{"formula": "AlB2-type zirconium diboride", "expt.": "formation enthalpy = -78 kcal/mol (single crystal, 298.15 K)", "xc": "r²SCAN+rVV10", "ΔHf [eV/atom]": -1.08}
{"formula": "Na9Li19Si7O28", "sg": "P1", "xc": "DFT-r2SCAN", "ΔHf [eV/atom]": -2.45}
{"formula": "CoNbO4", "sg": "No. 12", "xc": "r²SCAN+U", "ΔHf [eV/atom]": -2.21}
{"formula": "CsLiCdS2", "sg": "No. 119", "xc": "r²SCAN+rVV10", "ΔHf [eV/atom]": -1.28}
{"formula": "MoNi6Si", "sg": "No. 65", "xc": "DFT-r2SCAN", "ΔHf [eV/atom]": -0.19}
{"formula": "NdMg2Ni", "sg": "No. 63", "xc": "DFT-r2SCAN", "ΔHf [eV/atom]": -0.17}
{"formula": "Pt2Cd3", "sg": "P-3m1", "xc": "r²SCAN+rVV10", "ΔHf [eV/atom]": -0.31}
{"formula": "Na8SnO6", "sg": "No. 148", "xc": "r²SCAN+rVV10", "ΔHf [eV/atom]": -1.57}
{"formula": "AuIn2", "sg": "Fm-3m", "expt.": "formation enthalpy = -18 kcal/mol (298.15 K)", "xc": "DFT-PBE", "ΔHf [eV/atom]": -0.24}
{"formula": "DyNiZn", "sg": "P-62m", "xc": "DFT-r2SCAN", "ΔHf [eV/atom]": -0.46}
{"formula": "CsRbPtGe", "sg": "P3m1", "xc": "r²SCAN+rVV10", "ΔHf [eV/atom]": -0.30}
{"formula": "cubic uranium nitride", "case": "NSP calculation", "expt.": "UN (Fm-3m): formation enthalpy = -290.8 kJ/mol (298.15 K, National Bureau of Standards selected thermochemical value)", "xc": "DFT-PBE", "ΔHf [eV/atom]": -1.24}
{"formula": "CsBeBN2", "sg": "No. 8", "xc": "r²SCAN+rVV10", "ΔHf [eV/atom]": -1.06}
{"formula": "CaMg", "sg": "Pm-3m", "xc": "DFT-r2SCAN", "ΔHf [eV/atom]": -0.08}
{"formula": "BaY2Pb2", "sg": "I4/mmm", "xc": "DFT-PBE", "ΔHf [eV/atom]": -0.44}
{"formula": "strontium hydrogen selenite", "sg": "No. 2", "xc": "r²SCAN+rVV10", "ΔHf [eV/atom]": -1.48}
{"formula": "MoAlSi", "sg": "P3212", "xc": "DFT-r2SCAN", "ΔHf [eV/atom]": -0.41}
{"formula": "CaLaTeI3", "sg": "No. 11", "xc": "r²SCAN+rVV10", "ΔHf [eV/atom]": -1.81}
{"formula": "LiNbO3-type zinc metastannate", "sg": "No. 161", "xc": "DFT-r2SCAN", "ΔHf [eV/atom]": -1.74}
{"formula": "TiPtAl", "sg": "P63/mmc", "xc": "DFT-r2SCAN", "ΔHf [eV/atom]": -0.98}
{"formula": "sodium tetrachlorozincate", "sg": "No. 227", "xc": "r²SCAN+rVV10", "ΔHf [eV/atom]": -1.83}
{"formula": "NdIr2Si2", "sg": "I4/mmm", "xc": "DFT-r2SCAN", "ΔHf [eV/atom]": -1.15}
{"formula": "CdTaF7", "sg": "Cmcm", "xc": "DFT-r2SCAN", "ΔHf [eV/atom]": -3.16}
{"formula": "RbGeBr3", "sg": "P21/m", "xc": "r²SCAN+rVV10", "ΔHf [eV/atom]": -1.19}